rock-salt ZrN [Fm-3m] was studied in MACE-MPA-0 (machine-learned potential), where its energy relative to the NiAs-type phase equals -330.9 meV atom⁻¹.

Within DFT (LDA), SnGeSi [P3m1, No. 156] is found to have a density of states within about 0.2 eV of the Fermi energy of 0.033 states/eV per atom.

Within rev-vdW-DF2, zinc oxide (ZnO) [P4/mmm, No. 123] (-2% (001) biaxial strain) (remark: doubtful) is found to have a c-axis lattice parameter of 3.557 Å and a strain component in the direction normal to (001) of -0.372 %.

Within DFT-PBE, PbSi3C4 [P3m1, No. 156] is found to have an average volume per atom of 12.3 Å^3/atom.

Within DFT-PBEsol, Cd3SbAs [Cmme, No. 67] (external pressure of 1.5 GPa) is found to have a density of states within about 0.2 eV of the Fermi energy of 0.280 states/eV per atom.

tantalum vanadium oxide (TaVO5) [Pmm2, No. 25] (sheared by +3% between the [010] and [001] axes) was studied in DFT (r2SCAN), where its m_h* (harmonic average over directions) equals 2.454 m0, its energy relative to the unstrained structure equals 2.224 meV atom⁻¹ and its τ_shear equals 1.825 GPa.

Within DFT-PBE, PbLi2Sn [Fm-3m] (+3% shear strain between [110] and [001]) is found to have an average nearest-neighbour interatomic distance of 2.994 Å, a minimum distance from Li to its nearest neighbors of 2.991 Å and a first-shell Li bond distance (max.) of 3.090 Å.

aluminum indium gallium nitride (AlIn2Ga3N6) [Cm, No. 8] (+0.5% axial strain in the [100] direction) was studied in DFT (LDA), where its average volume per atom equals 12.3 Å^3/atom.

moschelite (HgI) [I4/mmm, No. 139] was studied in hybrid DFT (HSE06), where its theoretical bandgap equals 2.24 eV. Experimentally, it has a band gap of 2.37 eV (at 300 K, by optical absorption, on a single crystal).

Within MACE-MPA-0+D3(BJ) (machine-learned potential), alpha-cristobalite SiO2 is found to have a frequency of the lowest Γ-point optical mode (negative values denote imaginary frequencies) of 61.38 cm⁻¹.

Within rVV10, ordered FeS0.5Se0.5 [P4mm, No. 99] (remark: doubtful) is found to have a B_0 of 49 GPa.

AlBAs2 [Pmma, No. 51] was studied in SCAN (remark: doubtful), where its density of states within about 0.2 eV of the Fermi energy equals 0.036 states/eV per atom.